DFT results

In experiments on GeMgN2 (Pna21), the band gap is 4.28 eV (film, optical transmittance). HSE03 gives trigonal GeMgN<sub>2</sub> (No. 156) (-1% (0001) biaxial strain) a theoretical band gap of 1.12 eV. DFT-PBE gives tetragonal GeO<sub>8</sub>SiZr<sub>2</sub> (No. 82) a theoretical band gap of 4.12 eV. Measurements on ZrO2 (P42/nmc) find a band gap of 5.8 eV (tetragonal). hybrid DFT (HSE06) gives ZrO2 (P42/nmc) a theoretical band gap of 5.71 eV. DFT (r2SCAN) predicts that hexagonal GeMgS<sub>6</sub>Y<sub>2</sub> (No. 187) (2 GPa) has a theoretical band gap of 0.00 eV. GW (G0W0 from PBE) gives trigonal Al<sub>3</sub>B<sub>2</sub>GaN<sub>6</sub> (No. 156) (12 GPa) a theoretical band gap of 5.11 eV. DFT (LDA) gives orthorhombic HfS<sub>4</sub>Sn (No. 65) (+1% (001) biaxial strain) a theoretical band gap of 0.00 eV. DFT (LDA) gives tetragonal NbSe<sub>8</sub>Ti<sub>3</sub> (No. 115) (1 GPa) a theoretical band gap of 0.00 eV. WC gives monoclinic MoNW (No. 10) a theoretical band gap of 0.00 eV. DFT-PBE predicts that orthorhombic BiLi<sub>2</sub>S<sub>4</sub>Sb (No. 51) (1 GPa) has a theoretical band gap of 0.00 eV. In experiments on Bi2GeTe4 (R-3m), the band gap is 0.2 eV. hybrid DFT (HSE06) predicts that tetragonal Bi<sub>2</sub>GeTe<sub>4</sub> (No. 119) (remark: doubtful: the step to a band edge, which was taken from another method's bands, may not hold here) has a theoretical band gap of 0.00 eV. Measurements on unstrained Ga0.5In0.5Sb (alloy, F-43m) find a band gap of 0.43 eV. DFT-PBE gives InGaSb2 (Cm) (+2.4% biaxial strain in the (100) plane) a theoretical band gap of 0.00 eV. hybrid DFT (HSE06) predicts that tetragonal MoO<sub>6</sub>Te (No. 99) has a theoretical band gap of 1.29 eV. When Ag2O (Pn-3m) is measured, the band gap is 1.2 eV (approximate value). hybrid DFT (HSE06) gives cuprite-type Ag<sub>2</sub>O a theoretical band gap of 1.23 eV. GW (G0W0 from PBE) gives GaB3N2As2 (Pmm2) (at 8 GPa) a theoretical band gap of 0.51 eV. DFT-PBE gives Sn4SSeTe2 (Pmm2) (on the lattice of Pb4SSeTe2) a theoretical band gap of 0.00 eV. PBE+D3(BJ) gives tetragonal Cs<sub>2</sub>F<sub>4</sub>Hg (No. 139) (+3% biaxial (001) strain at constant perpendicular cell length) a theoretical band gap of 2.50 eV.